DFT results

HoMnO3 (P63cm) | HSE06+D3 (remark: 4f moments left out) | magnetic moment per atom: 0.27 μ_B/atom
stannite Cu₂ZnSnSe₄ | r2SCAN+rVV10 | volume: 22.8 Å^3/atom; vs expt.: volume 22.93 Å³/atom (diffraction)
cubic KNbO₃ | r2SCAN0 | theoretical E_gap: 3.94 eV
antifluorite K₂O | MACE-MPA-0 (a learned potential that was trained on PBE), at its own relaxed structure and not DFT's | formation enthalpy: -0.98 eV per atom; vs expt.: formation enthalpy -363 kJ/mol, or -1.25 eV/atom (cubic)
NdB₆ (Pm3̄m) | r2SCAN+rVV10 | rigidity modulus μ of the isotropic aggregate: 120 GPa | isotropic modulus of elasticity E: 296 GPa | isotropic Poisson ratio ν: 0.232 | C11: 490 GPa | C12: 30.4 GPa | C13: 30.4 GPa; vs expt.: C11 469 GPa (single crystal, 200 K, ultrasonic), C12 73 GPa (single crystal, 200 K, ultrasonic)
ErSi (Cmcm) | BEEF-vdW | volume: 20.9 Å^3/atom; vs expt.: volume 20.49 Å³/atom (diffraction)
cubic Cu₃N | BLYP (remark: without LO-TO splitting) | maximum zone-center phonon frequency (no LO-TO splitting): 575 cm^-1; vs expt.: Cu3N (cubic anti-ReO3, Pm-3m): highest zone-centre phonon 629.1 cm⁻¹ (film, FTIR reflectivity and transmissivity)
monoclinic NaSbS₂ (C2/c) | OFR2 | theoretical min. direct gap: 0.91 eV; vs expt.: NaSbS2 (alloy, Fm-3m): smallest direct gap 2.0 eV (film, optical absorption)
NdB₄ (P4/mbm) | PBEsol | lattice parameter a: 7.193 Å | lattice constant c: 4.088 Å; vs expt.: a = 7.22, c = 4.102 Å
B2 HfRu (Pm3̄m) | MS2 | lattice parameter a: 3.209 Å; vs expt.: a = 3.233 Å (diffraction)
gamma-CuBr (F-43m) | revTPSS | C33: 54.9 GPa | C44: 14.5 GPa | C66: 14.5 GPa; vs expt.: C44 14.7 GPa
half-Heusler MnPtSn (F-43m) | PBE | spin magnetic moment of Mn: 3.74 Bohr magnetons; vs expt.: ordered moment 3.52 μB (cubic half-Heusler, for Mn, 2 K, powder neutron diffraction)
Sr₂CdGe₂OS₆ (P4̄2₁m), r2SCAN-optimized structure | HSE06 with spin-orbit coupling | theoretical E_gap: 3.56 eV; vs expt.: band gap 3.62 eV (optical)
Ni₂MnIn (Fm3̄m) | PBE | magnetic moment per atom: 1.06 μ_B/atom; vs expt.: saturation moment per atom 1.1 μB (powder, ground-state spontaneous magnetisation)
Cs₃Bi₂I₆Cl₃ (P3̄m1) | r2SCAN0 | theoretical min. direct gap: 3.65 eV; vs expt.: band gap 2.07 eV
yellow InCl | BLYP (remark: it relaxed far from the starting structure) | lattice parameter a: 13.538 Å; vs expt.: a = 12.368 Å (cubic)
cubic VN | SCAN | spin magnetic moment of V: 1.11 Bohr magnetons
hcp Gd (P63/mmc) | BEEF-vdW (remark: in its own antiferromagnetic order) | magnetic moment per atom: 0.00 μ_B/atom; vs expt.: saturation moment per atom 7.63 μB (hcp)
CsCeCdSe3 (Cmcm) | PBEsol | volume: 32.2 Å^3/atom; vs expt.: volume 32.91 Å³/atom (153 K, diffraction)
cubic RbBH₄ (F4̄3m) | revTPSS | lattice parameter a: 6.975 Å
V₄O₇ (P1̄) | r2SCAN+D4 | lattice parameter a: 5.530 Å | unit cell dimension b: 6.751 Å | lattice constant c: 6.953 Å | unit-cell parameter α: 64.42 degrees | angle between the a and c axes: 70.32 degrees | lattice angle γ: 75.20 degrees; vs expt.: a = 5.504 Å (four-circle X-ray diffraction, on the paper's own axes)
Ba₅In₄Te₄S₇ (Imm2) | rVV10 | volume: 32.5 Å^3/atom; vs expt.: volume 31.43 Å³/atom (293 K, diffraction)
SrAuSi3 (I4mm) | revPBE | volume: 20.1 Å^3/atom
L12 ErPt₃ | r2SCAN+D4 | lattice parameter a: 4.055 Å; vs expt.: a = 4.052 Å (diffraction)
Pb₂O₃ (P2₁/c), r2SCAN-optimized structure | HSE06 | theoretical E_gap: 1.99 eV
rutile NiF2 (P42/mnm) | HSE06+D3 (remark: D3 may have made this false) | theoretical min. direct gap: 5.98 eV; vs expt.: band gap 9.0 eV
Bi₃O₄Cl (C2/c), r2SCAN-optimized structure | QSGW with the vertex | theoretical E_gap: 4.68 eV; vs expt.: band gap 3.16 eV (powder, optical absorption edge)
Pr3Ga3Ge2O10S3 (P-62c) | r2SCAN+D3 (remark: 4f levels left out) | theoretical E_gap: 3.77 eV
magnetite (Fe3O4) (Fd-3m) | rev-vdW-DF2 | lattice parameter a: 8.330 Å; vs expt.: a = 8.394 Å (magnetite, natural mineral from schist)
melilite-type Ca₂MgSi₂O₇ | LAK | formation enthalpy: -3.23 eV per atom; vs expt.: formation enthalpy -3878.3 kJ/mol, or -3.3497 eV/atom (akermanite, 298.15 K)
olivine-type BeAl₂O₄ | r2SCAN+rVV10 | bulk modulus B: 239 GPa; vs expt.: bulk modulus 242 GPa (olivine, single crystal, 300 K, isothermal, K' fixed at 4, natural sample, high-pressure X-ray diffraction)
TaFe2 (P63/mmc) | BLYP | spin magnetic moment of Ta: 0.11 Bohr magnetons | spin magnetic moment of Fe: 1.59 Bohr magnetons